Zn2CuAu (#59), ε_biax = -2.4% in the (001) plane, all other strains zero | PET-OMat-S (machine-learned potential) (remark: without LO-TO splitting) | top zone-centre optical mode 223 cm⁻¹
Fe3Pt2Mn3 (#166), under 1.5 GPa | PBEsol (remark: not the ground state) | atomic volume 12.5 Å³/atom
C14H18Br2N2Pd (#2) | HSE06+D3(BJ) (remark: doubtful) | directionally averaged hole effective mass (harmonic mean) 4.136 m_e
In5GaAlP7 (R3m) | r2SCAN | unit-cell parameter a 4.084 Å | unit-cell edge length c 70.21 Å | crystal density 4.361 g/cm^3 | average nearest-neighbor distance 2.468 Å
Cu2SnSb (Amm2) | PBEsol (remark: doubtful) | DOS near EF (about ±0.4 eV) 0.426 states/eV per atom
ordered Mg0.75Zn0.125Cd0.125Ni (#65) | r2SCAN | DOS near EF (about ±0.4 eV) 0.407 states/eV per atom
LiScO2 (R-3m) | PBEsol+U | effective mass of electrons 0.57 m_e
NiCo4Fe4Re (#99) | SevenNet-l3i5 (machine-learned potential) (remark: doubtful: it relaxed to a cell whose proportions differ from the given one's by over 8%) | atomic volume 11.3 Å³/atom
C14H4S12 (P-1), -3% biaxial strain in the (001) plane | rVV10 | atomic volume 14.7 Å³/atom; vs experimental value: unstrained C14H4S12 (P-1): volume 15.67 Å³/atom (292 K, diffraction)
In2Ga3As2Sb3 (R3m), -0.8% biaxial strain in the (0001) plane | PBEsol | E_strain 1.374 meV atom⁻¹ | mean in-plane stress σ∥ (positive = tensile) -0.908 GPa
NbBi2CsSe6 (#12) | GW (G0W0 from r2SCAN) | theoretical E_gap 1.28 eV
NdGaO3 (Pnma), +3% biaxial strain in the (001) plane, other dimensions held | MACE-MPA-0 (machine-learned potential) | E_strain 22.68 meV atom⁻¹ | mean in-plane stress σ∥ (positive = tensile) 9.275 GPa
Al5PtCoTa (#25), at the lattice parameters of TaCoNiAl5 | PBEsol | bulk modulus 185 GPa
CO2 (Pbcn), at 3 GPa | vdW-DF3-opt2 | theoretical smallest direct gap 6.538 eV
CsCl-type InLa | RPA@r2SCAN | ΔEf -0.55 eV/atom
CaZrSiGeO7 (P1) | PBEsol | theoretical E_gap 4.50 eV
In2Al2STe3 (P3m1), on the lattice of In2Ga2STe3 | HSE06+D3(BJ) | theoretical E_gap 1.14 eV
Mo4V5 (#164) | r2SCAN+SOC | DOS near EF (about ±0.2 eV) 0.868 states/eV per atom
GaPdNiSrSi (#28) | MACE-MPA-0 (machine-learned potential) | atomic volume 18.4 Å³/atom
ZrTi2O6 (#164) | PBEsol | softest optical mode frequency at q = 0 (negative if unstable) -124.1 cm⁻¹ | mean electronic dielectric constant ε∞ 8.362 | orientationally averaged refractive index in the long-wavelength limit 2.892
Be2SnGePAs3 (P1) | r2SCAN | ΔEf -0.26 eV/atom
Ga3AlIn2Se6 (#2), P-1-type order, 20% pairs of dissimilar atoms | rev-vdW-DF2 | total energy with respect to the Cm-ordered phase 7.174 meV atom⁻¹
CoFeRu4Sc6 (#123), +3% [100] uniaxial strain | PBEsol | theoretical E_gap 0.00 eV
monoclinic CaGe2O5, biaxially strained by -2.4% in the (100) plane | PBEsol | atomic volume 11.0 Å³/atom; vs experimental value: unstrained CaGe2O5 (P1): volume 11.28 Å³/atom (diffraction)
Al3Ni2Cr (#123), biaxially strained by -2% in the (001) plane | PBEsol+DMFT (remark: not the ground state) | largest paramagnetic-state d-shell local moment at long times 2.344 μ_B | largest unscreened (instantaneous) d-shell local moment 2.931 μ_B
Zn6HgSe7 (#160) | PET-OMat-S (machine-learned potential) | bulk modulus 53 GPa
Ag4RbFr3 (#47) | HSE06 | ΔEf 0.15 eV/atom
ZnSr2Ba3O6 (#5) | rigid-ion Morse (force field) | bulk modulus 64 GPa
Bi2Sc6SbTe3 (#12), biaxially strained by -4.5% in the (001) plane | r2SCAN | longest Bi–neighbour distance in the first coordination sphere 2.924 Å | lattice strain Δd/d0 of the (001) planes 4.707 %
NiAg7 (#12) | HISS | DOS near EF (about ±0.2 eV) 0.253 states/eV per atom
V2Sc (#191), ε_biax = +3% in the (0001) plane, all other strains zero | HSE06 | DOS near EF (about ±0.2 eV) 0.597 states/eV per atom | Fermi velocity averaged over the Fermi surface 3.918 10⁵ m/s | E_strain 28.72 meV atom⁻¹ | mean in-plane stress σ∥ (positive = tensile) 8.837 GPa
Cu3Sr2O5 (#65), biaxially strained by +1% in the (010) plane | r2SCAN | unit-cell parameter a 3.955 Å | b 19.19 Å | unit-cell edge length c 3.508 Å | crystal density 5.561 g/cm^3 | average nearest-neighbor distance 2.044 Å | minimum first-shell coordination distance d_min of Sr 2.618 Å; vs experimental value: Cu3Sr2O5 (Cmmm): a = 3.929 Å (290 K, powder X-ray diffraction, on the paper's own axes)